Computed values

1. BaSrZn₆In [P3̄m1], P-3m1 order with 100% unlike pairs: PBEsol bulk modulus B 49 GPa
2. Ag₂MnGeSe₄ [I4̄2m]: PBEsol formation energy from the elements -0.17 eV/atom
3. rock-salt YSe [Fm-3m], at 1.5 GPa: PBEsol V/N 22.7 Å³/atom; vs observed: YSe (Fm-3m) at ambient pressure: volume = 23.76 Å³/atom (diffraction)
4. ordered Sn₀.₅Si₂.₅N₄ [F4̄3m]: PET-OMAD-S (machine-learned potential) G_Hill 188.2 GPa, Young's modulus E in the Hill approximation 460.9 GPa, elastic stiffness coefficient c11 431.8 GPa, elastic stiffness coefficient c12 201.7 GPa, elastic stiffness coefficient c44 261.9 GPa, ν_H 0.224
5. LaPdInGa₂ [Imm2], +1.5% biaxial strain in the (100) plane: PBEsol electronic DOS in a window of about ±0.2 eV centered on the Fermi energy 0.506 states/eV per atom, energy relative to the unstrained structure 4.074 meV atom⁻¹, ⟨σ_∥⟩ (tension positive) 2.010 GPa
6. Hf10PdPt [C2/m]: r2SCAN D_calc 13.95 g/cm³, nearest-neighbor distance averaged over all atoms 2.891 Å, unit-cell parameter a 9.760 Å, b lattice parameter 6.725 Å, c 7.950 Å, angle between the a and c axes of the conventional cell 107.9 degrees
7. Sr2Bi2O2Se3 [C2/m]: r2SCAN hole eff. mass (directional harmonic avg.) 0.445 m_e
8. ordered GaSe₀.₅S₀.₅ [P2/m]: PBEsol D_calc 4.904 g/cm³, b lattice parameter 3.757 Å, angle between the a and c axes of the conventional cell 91.44 degrees, mean distance d_avg of the 4 nearest atoms from the Ga site 2.445 Å
9. GdLa2O4Cl [P4/mmm]: PBEsol lowest optical-branch frequency at the BZ center (negative for an imaginary mode) 19.73 cm^-1
10. C₆H₆S₆ [P2₁/c]: HSE06+D3 average electron effective mass 1.53 m_e
11. C₄H₁₆B₅NO₁₁ [P1], +1.5% biaxial strain in the (001) plane: r²SCAN+rVV10 (remark: doubtful: the cell isn't fully relaxed) hole eff. mass (directional harmonic avg.) 8.614 m_e, ⟨σ_∥⟩ (tension positive) 0.453 GPa
12. Sn9Si2C [P3m1]: MS-PBEl V/N 29.4 Å³/atom
13. Au2CuIn [P4/mmm]: PBEsol electronic DOS in a window of about ±0.2 eV centered on the Fermi energy 0.296 states/eV per atom, mean carrier speed at the Fermi energy 11.24 10⁵ m/s, relative energy E_rel (reference: Pmmn structure) 30.74 meV atom⁻¹
14. BeSe [P3̄m1]: HSE06 computed VBM–CBM gap 3.78 eV; vs observed: BeSe (F-43m): band gap = 4.0 eV
15. LaHgSbS [R3̄m]: r2SCAN unit-cell parameter a 4.752 Å, c 35.83 Å, D_calc 7.015 g/cm³, nearest-neighbor distance averaged over all atoms 2.846 Å, shortest S–neighbor distance in the first coordination shell 2.844 Å, maximum distance from S to its first-shell neighbors 2.883 Å
16. ScPtAuCu [Pmmm], +0.75% biaxial strain in the (001) plane: MS1 V/N 15.7 Å³/atom
17. SiO2 [P6322]: PBEsol hole eff. mass (directional harmonic avg.) 1.667 m_e
18. Ir2SnB2 [I4/mmm]: LDA computed VBM–CBM gap 0.00 eV
19. Ga₂CrTeO₈ [Cmmm], on the lattice of In2CrTeO8: HSE06 total magnetic moment per atom 0.17 μB per atom
20. LaIr₂AsSi [I4mm]: PBEsol (remark: without LO-TO splitting) maximum zone-center phonon frequency (no LO-TO splitting) 380 cm^-1
21. Ca₃Y₃As₂PS₃ [Cm]: r2SCAN V/N 24.0 Å³/atom
22. Cd₂Y₃ [P4/mmm], at 6 GPa: r2SCAN electronic DOS in a window of about ±0.2 eV centered on the Fermi energy 1.030 states/eV per atom
23. Sn3Se3S2Te [Cm]: r²SCAN+D3(BJ) V/N 26.3 Å³/atom
24. Ba3MoN3 [Cmcm]: GAM V/N 23.7 Å³/atom